{"formula": "Ta2Co3Cu", "sg": "R-3m", "case": "+4.5% shear strain between [0001] and [1-100]", "xc": "DFT-HSE06", "density of states within about 0.2 eV of the Fermi energy [states/eV per atom]": 0.367, "energy relative to the unstrained structure [meV atom⁻¹]": 9.170, "shear stress [GPa]": 5.170}
{"formula": "CuAl2-type Ta2Ni", "sg": "I4/mcm", "case": "+2% biaxial strain parallel to (100)", "xc": "mBEEF", "density of states within about 0.2 eV of the Fermi energy [states/eV per atom]": 0.936, "energy relative to the unstrained structure [meV atom⁻¹]": 11.47, "average in-plane normal stress (+ tensile, − compressive) [GPa]": 6.279}
{"formula": "TaCo2B2", "sg": "I4/mmm", "case": "-0.75% biaxial strain parallel to (110)", "xc": "SevenNet-l3i5 (machine-learned potential)", "energy relative to the unstrained structure [meV atom⁻¹]": 1.765, "average in-plane normal stress (+ tensile, − compressive) [GPa]": -3.916}
{"formula": "BaSb2As2O11", "sg": "R-3m", "xc": "r2SCAN+D3(BJ)", "E_f [eV atom⁻¹]": -1.66}
{"formula": "La2AgSn", "sg": "Fm-3m", "xc": "AM05", "E_f [eV atom⁻¹]": -0.53}
{"formula": "SiO2", "sg": "P6322", "measured": "SiO2 (rutile (stishovite), P42/mnm): highest zone-centre phonon 967 cm⁻¹ (Raman scattering)", "xc": "Vashishta (force field)", "remark": "without LO-TO splitting", "highest-frequency Γ mode without LO–TO splitting [cm-1]": 584}
{"formula": "WRuNi2", "sg": "I4/mmm", "xc": "DFT (LDA)", "E_f [eV atom⁻¹]": -0.04}
{"formula": "Ca2Sc3GaTe8", "sg": "Pm", "xc": "DFT-HSE06", "calculated minimum direct band gap [eV]": 1.507}